Computed values

Calculations on ZrTaSn2S8 (P2/m) ((100) in-plane biaxial strain of -1.2%) with SCAN+rVV10 yield an atomic volume of 22 Å3/atom.
With HSE06 hybrid DFT, we obtain for SrPbZr3O8 (Cm) an atomic volume of 16 Å3/atom.
With SCAN, we obtain for Ta3Pd (Cmmm) (at a pressure of 12 GPa) an average DOS within approximately ±0.2 eV of the Fermi level of 0.836 states/eV per atom and a Fermi velocity averaged over the Fermi surface of 4.582 10⁵ m/s.
With GAM, we obtain for SrIrAlO6 (P-31c) a lowest optical phonon frequency at Γ (imaginary shown as negative) of 61.05 cm⁻¹.
With DFT (PBEsol), we obtain for Sr2Pt6Si (C2/m) (remark: without LO-TO splitting) a maximum zone-center phonon frequency (no LO-TO splitting) of 371 cm⁻¹.
Calculations on ZrTa7C4 (Pm) with vdW-DF2 yield an average DOS within approximately ±0.4 eV of the Fermi level of 0.499 states/eV per atom.
Calculations on C6H6Se4 (P21) (at a pressure of 2 GPa) with HSE06+D3 yield a computed bandgap energy of 1.5 eV.
With M11, we obtain for ordered K0.75Na0.25NbO3 (Im-3m) ((111) in-plane biaxial strain of -1.2%) a computed bandgap energy of 8.3 eV.
With PET-OMat-S (machine-learned potential), we obtain for Sc4NiPt3Cu4Sn4 (P-43m) ((001) in-plane biaxial strain of +2%) an atomic volume of 17 Å3/atom.
Calculations on NiAs-type niobium monosulfide (ε_[11-20] = -1.5%, uniaxial) with DFT (PBEsol) yield an atomic volume of 15 Å3/atom. Experimentally, unstrained NbS (P63/mmc) has a volume of 15.42 Å³/atom (diffraction).
With PBEsol+DMFT, we obtain for HfV3O6 (R-3) (-2.4% biaxial strain in the (0001) plane) a highest long-lived on-site d-electron moment in the paramagnetic (PM) phase of 0.000 Bohr magnetons and a maximum instantaneous local moment of a d shell of 1.617 Bohr magnetons.
With MACE-MPA-0 (machine-learned potential), we obtain for ZrHfSiGe (Pmmm) a bulk modulus B of 137 GPa.
Calculations on NiTlTe (C2/m) with HSE06 hybrid DFT yield a formation energy per atom of -0.2 eV per atom.
With DFT (PBEsol), we obtain for layered hexagonal MgMoN2 (strained +4.5% in shear between [11-20] and [0001]) a 50th-percentile optical transition energy of 4.648 eV, an elastic strain energy of 10.84 meV/atom and a shear stress of 8.047 GPa.
With OFR2, we obtain for Ag3CuSn2 (Amm2) an average DOS within approximately ±0.2 eV of the Fermi level of 0.288 states/eV per atom.
With LDA+SOC, we obtain for V3NbCo2 (P4/mmm) a net magnetic moment μ of 0.2 μ_B/atom.
With GFN1-xTB (tight binding), we obtain for ordered Si0.5Ge0.375Sn0.125 (Pmm2) ((010) in-plane biaxial strain of +1.5%) a lowest optical phonon frequency at Γ (imaginary shown as negative) of 46.18 cm⁻¹.
Calculations on Sr2Pd3CuBi4 (P-4m2) with PET-MAD-S 1.6 (machine-learned potential) yield an atomic volume of 25 Å3/atom.
With GLLB-SC, we obtain for ordered CuIn0.25Ga0.25Al0.5S2 (Amm2) a hole effective mass m_h* harmonically averaged over directions of 0.536 m_0.
Calculations on ScSe4 (P4/mcc) with DFT (PBEsol) yield a bulk modulus B of 41 GPa.
With rVV10, we obtain for Fe2Sb3 (R-3c) (remark: doubtful) a formation energy per atom of 0.1 eV per atom.
With BEEF-vdW, we obtain for Ta2W3Sn (Cmmm) a formation energy per atom of 0.2 eV per atom.
Calculations on PtNb2Se6 (C2/m) ((010) in-plane biaxial strain of -0.8%) with rev-vdW-DF2 yield an average DOS within approximately ±0.2 eV of the Fermi level of 0.212 states/eV per atom, an elastic strain energy of 1.081 meV/atom and a mean in-plane stress σ_∥ (positive = tensile) of -0.875 GPa.
With HSE06 hybrid DFT, we obtain for Ga2Se3 (gallium(III) selenide) (Pnma) (keeping the Sb2Se3 lattice) a computed direct band gap of 1.623 eV and a 50th-percentile optical transition energy of 5.284 eV. When unstrained Ga2Se3 (α, sphalerite, F-43m) is measured, the smallest direct gap is 2.1 eV.
Calculations on KSe3 (C2) with HSE06 hybrid DFT (remark: doubtful: it includes the strain energy of another functional's geometry) yield a formation energy per atom of -0.5 eV per atom.
Calculations on Co3CuAl4 (P2/m) with LAK (remark: doubtful: it includes the strain energy of another functional's geometry) yield a formation energy per atom of -0.2 eV per atom.
With GW (G0W0@r2SCAN), we obtain for LiTaS3 (Pnma) ((010) in-plane biaxial strain of +3%) a computed bandgap energy of 2.0 eV.
Calculations on Ca2LaAg2Ga7 (R-3m) with DFT (PBEsol) yield an atomic volume of 20 Å3/atom.
With r2SCAN meta-GGA, we obtain for Sc2Fe2Al (Immm) an atomic volume of 17 Å3/atom.
With r2SCAN meta-GGA, we obtain for ScGa2AlN4 (I-4) a Debye temperature (elastic) of 606.5 K.
With DFT (PBEsol), we obtain for Ni7Al2 (P-3m1) an average DOS within approximately ±0.2 eV of the Fermi level of 0.883 states/eV per atom.
Calculations on ordered Ba0.75Sr0.25Mg (P4/mmm) (ε_[001] = +3%, uniaxial) with r2SCAN meta-GGA yield an average lateral strain of -1.328 %.